## hexagonal Ti5Si3
LAK results
E_form: -0.76 eV per atom
expt.: formation enthalpy = -579 kJ/mol (hexagonal)

## Ca(OH)2 (space group P-3m1)
AM05 results
incompressibility: 30 GPa
expt.: bulk modulus = 31.6 GPa (single crystal, Brillouin scattering)

## orthorhombic Pb3(B3O7)(NO3) (space group Pnma, no. 62)
HSE06 hybrid DFT results
mean atomic volume: 14.0 Å^3/atom
expt.: volume = 13.46 Å³/atom (293 K, diffraction)

## frankdicksonite (BaF2)
PBE0 results
E_form: -4.07 eV per atom
expt.: formation enthalpy = -287.9 kcal/mol (298 K)

## trigonal Pd2In3 (space group P-3m1, no. 164)
GGA-PBEsol results
cell parameter a: 4.535 angstrom
c: 5.501 angstrom
expt.: a = 4.535, c = 5.512 Å (D5_13)

## La3Ni (space group Pnma)
revTPSS results
E_form: -0.12 eV per atom
expt.: formation enthalpy = -52.1 kJ/mol

## rhombohedral RbBO2 (space group R-3c, no. 167)
HSE06+D3 results
cell parameter a: 13.115 angstrom
c: 7.539 angstrom
expt.: a = 13.21, c = 7.78 Å

## trigonal FeBr2 (space group P-3m1, no. 164)
PBE+U results
mean atomic volume: 30.7 Å^3/atom
expt.: volume = 25.63 Å³/atom (293 K, diffraction)